[r²SCAN] U2SiGeO7N in P1, far configuration: total magnetic moment per cell = 6 μB, highest spin magnetic moment among all atomic sites = 1.575 μB
[r²SCAN+SOC] Sc3C2Sb in P6_3/mmc, neutral scandium vacancy (V_Sc) (3-fold site), 36-atom host supercell, chemical potentials taken from the elemental phases (remark: doubtful: it includes the strain energy of another functional's geometry): E_form = 6.23 eV
[PBEsol+D3(BJ)] pyrite-type PbO2 in Pa-3, (001) surface, 5.4 Å film: conduction band minimum below the vacuum level = 6.67 eV
[PBEsol] YbCo2 in Fd-3m (remark: doubtful): average DOS within approximately ±0.4 eV of the Fermi level = 1.280 states/eV per atom, spin polarization around the Fermi energy = -49.36 %
[HSE06] GeC2Sn3Si2 in P1 (remark: doubtful: it includes the strain energy of another functional's geometry): ΔE_mix vs. Cm Ge3Sn3Si2 and Cm C3Sn3Si2 = 32.55 meV/atom
[HSE06] AuInBi in P63mc, (11-20) surface, 6.7 Å film: theoretical bandgap = 0.00 eV
[WC] Rb2NbF2Br4 in C2/m: volume per atom = 29.0 A^3/atom
[RS-DDH] WZ indium(III) phosphide: theoretical widest gap in the density of states around EF = 1.329 eV, theoretical energy separation between the highest filled and lowest empty states = 1.329 eV [experiment: InP (P63mc): band gap 1.42 eV (nanostructure, 300 K, photoluminescence)]
[PBEsol] Mg3Pb4S3Se4 in R3m, neutral Pb vacancy (site 1 of 4), 42-atom cell, from the pure elements (remark: doubtful: it relaxed to a cell whose proportions differ from the given one's by over 8%): E_form = 1.68 eV
[rVV10] TiMoReS6 in Cm: average DOS within approximately ±0.2 eV of the Fermi level = 0.203 states/eV per atom
[r²SCAN] Na2ZrGe2SO6 in P1, far configuration (remark: doubtful: the reference from which the result counts may be unsound): energy change ΔE on forming the pair from isolated defects = 0.558 eV
[rev-vdW-DF2] W3S4TeSe in Imm2: ΔEf = -0.70 eV per atom
[PBEsol] CaY4Pt5 in P4/mmm: average DOS within approximately ±0.2 eV of the Fermi level = 0.480 states/eV per atom, G_VRH = 43.72 GPa, VRH-averaged elastic modulus E = 115.3 GPa, C11 = 171.0 GPa, C12 = 72.30 GPa, C13 = 75.39 GPa
[PBEsol] MgLa2Au3Ga4 in P-4m2, neutral lanthanum vacancy (V_La), 30-atom host supercell, chemical potentials taken from the elemental phases: E_form = 4.08 eV
[HISS] ScFe4As2 in P4_2/mnm, (001) slab, slab thickness = 9.3 Å: average DOS within approximately ±0.2 eV of the Fermi level = 0.123 states/eV per atom, spin polarization around the Fermi energy = -72.94 %, highest spin magnetic moment among all atomic sites = 3.012 μB
[MACE-MPA-0 (machine-learned potential)] Sr9CaSi6 in C2/m, neutral Sr vacancy (site 1 of 3), 32-atom cell, from the pure elements: E_form = 1.05 eV
[r²SCAN] pyrite-type platinum diphosphide in Pa-3: lattice parameter a = 5.723 Å [experiment: a = 5.696 Å (Guinier X-ray powder diffraction)]
[r²SCAN+rVV10] BaGaSnH in P3m1, Bi substituting for Sn, 1 in 9 (remark: doubtful): substitution energy = 0.23 eV
[SevenNet-0 (machine-learned potential)] Au3In3Sb in R-3, lead on the indium site (Pb_In), site fraction 1/12: substitution energy = 0.22 eV
[PBEsol+SOC] CeNi2P2 in I4/mmm, (100) surface, 7.8 Å film: average DOS within approximately ±0.2 eV of the Fermi level = 1.617 states/eV per atom, highest spin magnetic moment among all atomic sites = 0.655 μB, magnitude of the largest atomic orbital magnetic moment = 0.733 μB
[HSE06] CsH4AlO2F4 in C2/c, neutral fluorine vacancy (V_F) (site 1 of 2), 24-atom host supercell, chemical potentials taken from the elemental phases (remark: doubtful: a label or description may not fit the structure that was computed): E_form = 6.72 eV
[HSE06] La5Ag2Sn in I4/mcm, lutetium on the lanthanum site (Lu_La) (12-fold site), site fraction 1/20: average DOS within approximately ±0.4 eV of the Fermi level = 0.917 states/eV per atom
[MACE-MPA-0 (machine-learned potential)] Ca5LaN4 in C2/m, (100) slab, slab thickness = 22.7 Å: surface energy per unit area = 0.45 J/m^2
[PET-OMat-S (machine-learned potential)] In2SnTe in I-42d, Zn substituting for In, 1 in 16: substitution energy = 0.26 eV